| compound | space group | system | theory | remark | result | measured |
|---|---|---|---|---|---|---|
| r-BN | R3m, #160 | two-dimensional structure, 4L | r²SCAN | - | calculated smallest valence-to-conduction band gap at the same k-point 4.925 eV | BN (hexagonal (h-BN), P63/mmc): smallest direct gap 6.4 eV (film, 300 K, photocurrent spectroscopy) |
| C2 Hf1 N2 Ti3 | Pm, #6 | titanium-site vanadium (site 3 of 3), 1 of 12 replaced | GGA-PBE | - | substitutional energy 1.2 eV | - |
| β-Ge$_{3}$N$_{4}$ | - | (0001)-oriented surface, 6.2 Å slab | HSE06@PBE | - | calculated band-gap energy 2.4 eV | - |
| In6 S3 Se2 Te1 | Cm, #8 | two-dimensional structure, 1-layer-thick film | PBE+D3(BJ) | doubtful | ionization potential (IP) 6.2 eV | - |
| Pb1 Se1 Sn1 Te1 | R3m, #160 | (11$\bar{2}$0)-oriented surface, 8.7 Å slab | GGA-PBE | - | electron affinity 3.8 eV | - |
| Y2Hf2ZrTi3 | Fmm2 | - | GGA-PBE | - | avg. distance from Ti to its 12 NNs 3.189 Å | - |
| Ta$_{2}$NbSi$_{6}$ (tantalum niobium silicide) | C222, #21 | - | rev-vdW-DF2 | - | mean density of states in a window of roughly ±0.2 eV centred on E$_{F}$ 0.340 states/eV per atom | - |
| NbWMo$_{2}$ intermetallic | Cmm2, #35 | (010)-oriented surface, 4.5 Å slab | r²SCAN+rVV10 | - | mean density of states in a window of roughly ±0.2 eV centred on E$_{F}$ 0.932 states/eV per atom | - |
| NaLiAl$_{2}$O$_{4}$ (sodium lithium aluminum oxide) | C2/m, #12 | (010)-oriented surface, 5.7 Å slab | HSE06@PBE | - | calculated band-gap energy 5.2 eV | - |
| HfTiC$_{2}$ (hafnium titanium carbide) | R$\bar{3}$m, #166 | Nb$_{Hf}$, dopant: Nb, 25% | RPBE | - | mean density of states in a window of roughly ±0.4 eV centred on E$_{F}$ 0.189 states/eV per atom | - |
| MnCuAl$_{4}$ intermetallic | I422, #97 | Va$_{Cu}^{0}$, 24-atom supercell | GGA-PBE | - | mean density of states in a window of roughly ±0.4 eV centred on E$_{F}$ 0.442 states/eV per atom; near-E$_{F}$ spin polarization 37.54 %; total spin magnetic moment of the cell 3.852 Bohr magnetons; maximum local spin moment 1.155 Bohr magnetons | - |
| InGaS$_{2}$ (indium gallium sulfide) | P6$_{3}$mc, #186 | two-dimensional structure, 4L | rVV10 | doubtful | ionization potential (IP) 6.3 eV | - |